HSE06@PBE run on CdI2-type stannic selenide, freestanding sheet, 4-layer finished: ionization energy = 6.28 eV
DFT (LDA) run on trigonal CdZnS2 [P3m1], (11-20) surface, d_slab = 6.0 Å finished: ionization energy = 6.35 eV
DFT-PBE run on cubic aluminium nitride [Fm-3m], (001) surface, d_slab = 4.0 Å finished: ionization energy = 4.93 eV; vs experiment: AlN (P63mc): ionisation energy = 9.5 eV (air-exposed epitaxial film, unchanged after sputter and anneal, synchrotron ARUPS)
DFT-PBEsol run on cubic barium difluoride, (111) surface, d_slab = 10.8 Å finished: ionization energy = 7.26 eV
optB88-vdW run on tetragonal gallium orthotantalate [I4_1/amd], (110) surface, d_slab = 6.8 Å finished: ionization energy = 7.74 eV
DFT-PBEsol run on gallium monophosphide, (110) surface, d_slab = 5.8 Å finished: ionization energy = 5.38 eV; vs experiment: ionisation energy = 6.01 eV ((110) face)
DFT-HSE06 run on orthorhombic InAl2P3 [Imm2], (010) surface, d_slab = 11.9 Å finished: ionization energy = 6.00 eV
revPBE run on ScSb3Se2Te4, freestanding sheet (remark: doubtful) finished: ionization energy = 4.72 eV
HSE06@PBE run on α-gallium sesquioxide, (0001) surface, d_slab = 4.5 Å finished: ionization energy = 7.48 eV
DFT-PBE run on trigonal InGaAlP3 [P3m1], (11-20) surface, d_slab = 4.0 Å finished: ionization energy = 5.71 eV
WC run on wurtzite AlP [P63mc], (11-20) surface, 9.7 Å film finished: ionization energy = 5.80 eV
DFT-PBE run on rhombohedral RbYS2 [R-3m], (11-20) surface, d_slab = 4.1 Å finished: ionization energy = 5.18 eV
DFT (LDA) run on rhombohedral PbCdSSe [R3m], (11-20) surface, d_slab = 6.1 Å finished: ionization energy = 5.21 eV
DFT-PBE run on Sb4Se3Te3 [Pm], sheet, 2 layers (remark: doubtful) finished: ionization energy = 4.99 eV
DFT-r2SCAN run on Hg2STe [R3m], (11-20) surface, 8.8 Å film finished: ionization energy = 5.39 eV
HSE06@PBE run on SnSeS, (110) slab, roughly 8 Å in thickness, a {100} face of the cubic parent, outermost sulfur substituted with tellurium finished: ionization energy = 5.76 eV
DFT (LDA) run on As2Se3 [C2/m], sheet, 2 layers finished: ionization energy = 5.15 eV
DFT-r2SCAN run on orthorhombic ZrHfO4 [Pmmn], (010) surface, d_slab = 5.3 Å finished: ionization energy = 4.94 eV
DFT-HSE06 run on monoclinic ZrSnS4 [P2/m], freestanding sheet, 1L nanosheet finished: ionization energy = 7.17 eV
SCAN run on Ge2NBr, freestanding sheet finished: ionization energy = 5.56 eV
DFT-PBE run on Mo2Se3Te [Cm], sheet, 2 layers (remark: doubtful) finished: ionization energy = 4.53 eV
DFT-PBE run on monoclinic B2NAs [Cm], (010) surface, d_slab = 4.2 Å finished: ionization energy = 4.65 eV
DFT-PBE run on rutile hafnium(IV) oxide, (001) surface, d_slab = 9.6 Å finished: ionization energy = 6.05 eV
PBE+D3(BJ) run on monoclinic InGaSe2 [Pm], freestanding sheet, 1L nanosheet finished: ionization energy = 5.92 eV
DFT-r2SCAN run on MgSnO2 [P21/m], (010) surface, 5.3 Å film finished: ionization energy = 4.64 eV
DFT-r2SCAN run on monoclinic In2Al2N3P [Cm], (010) surface, d_slab = 3.5 Å finished: ionization energy = 5.87 eV
PBE+D3(BJ) run on WMoS4 [Cm], sheet, 1 layer finished: ionization energy = 5.81 eV
HSE06@PBE run on orthorhombic CsO3Cl [Pmn2_1], (100) surface, d_slab = 13.1 Å finished: ionization energy = 7.37 eV
HSE06@PBE run on rhombohedral ZnHfSb2 [R3m], (11-20) surface, d_slab = 4.5 Å finished: ionization energy = 5.26 eV
DFT-PBE run on trigonal MgZnSe2 [P3m1], (11-20) surface, d_slab = 6.2 Å finished: ionization energy = 5.89 eV
HSE06@PBE run on brucite MgH2O2 [P-3m1], sheet, 5 layers finished: ionization energy = 5.89 eV
DFT-PBEsol run on monoclinic Sc3In2N5 [C2/m], (100) surface, d_slab = 18.6 Å finished: ionization energy = 3.82 eV